Simulation summary

compound & symmetry & system & theory & remark & result & observed \\
\hline
orthorhombic RuOCl2 & Immm, No. 71 & two-dimensional (2D) nanosheet, 1 monolayer & DFT-LDA & - & work function 5.90 eV & - \\
GaAlSb2 & Pmc21 & (010) surface, 7.6 Å film & DFT (PBE) & - & ionization energy 4.72 eV & - \\
hexagonal Lu4P2S3 & P-6m2, No. 187 & Ge_{P} (site 2 of 2), 1 out of 6 & DFT-LDA & - & calculated gap between filled and empty levels 0.000 eV & - \\
tetragonal Sc3P2 & P4/m, No. 83 & As_{P} (8-fold site), 6.25% As substitution & DFT (PBE) & - & lattice constant a 10.12 Å; lattice constant c 3.769 Å; mean distance from the doped site to its 8 nearest neighbours 2.866 Å; change in volume per atom 0.475 % & - \\
Cd2ZnS3 & P3m1 & (11-20) surface, 6.1 Å film & HSE06+D3(BJ) & - & calculated smallest direct gap 2.944 eV & - \\
orthorhombic gold(III) oxide & Fdd2, No. 43 & Cl_{O} (2-fold site), 1 out of 18 & DFT (PBEsol) & - & lattice constant a 10.49 Å; lattice constant b 12.88 Å; lattice constant c 4.022 Å; mean distance from the doped site to its 2 nearest neighbours 2.300 Å; change in volume per atom 3.232 % & - \\
orthorhombic NbMo & Cmmm, No. 65 & V_{Mo}[0], 32-atom supercell, Mo-rich conditions & DFT (PBE) & - & formation energy 3.68 eV & - \\
(001)-oriented rock-salt lead sulfide surface & - & d_slab = 8.9 Å & DFT (PBE) & - & electron affinity 3.38 eV & PbS (Fm-3m): electron affinity = 4.6 eV (300 K) \\
fluorite-type cobalt disilicide & - & - & DFT (PBE) & - & density of states within about 0.2 eV of the Fermi level 0.339 states/eV per atom; mean Fermi velocity 7.528 10⁵ m/s & - \\
monoclinic zinc sulfide & Cm, No. 8 & V_{Zn}[0] (site 5 of 5), 30-atom supercell, Zn-rich conditions & DFT (PBE) & - & formation energy 4.12 eV & - \\
orthorhombic In3Ga3PAs5 & Pmm2, No. 25 & V_{In}[0] (next to 2 As and 2 P), 24-atom cell, chemical potentials of the pure elements & WC & doubtful: it includes the strain energy of another functional's geometry & formation energy 3.28 eV & - \\
orthorhombic TiNb7N8 & Pmm2, No. 25 & V_{N}[0] (site 3 of 4), 32-atom cell, chemical potentials of the pure elements & r2SCAN meta-GGA & - & formation energy 3.13 eV & - \\
monoclinic TaWMoP3 & Cm, No. 8 & - & DFT (PBEsol) & - & formation energy -0.75 eV per atom & - \\
rhombohedral Mg8ZnCdO10 & R-3m, No. 166 & - & SevenNet-l3i5 (machine-learned potential) & - & formation energy -2.38 eV per atom & - \\
WMoS4 & C2/m & - & vdW-DF-cx & - & calculated band gap 0.79 eV & WMoS4 (alloy, P63/mmc): band gap = 1.4 eV (photoluminescence at ambient conditions) \\
Si2SnGe & Pmm2 & neutral Ge-on-Sn antisite (site 2 of 2), 24-atom cell & HSE06 hybrid DFT & - & calculated widest gap near the Fermi level 0.808 eV; calculated gap between filled and empty levels 0.808 eV & - \\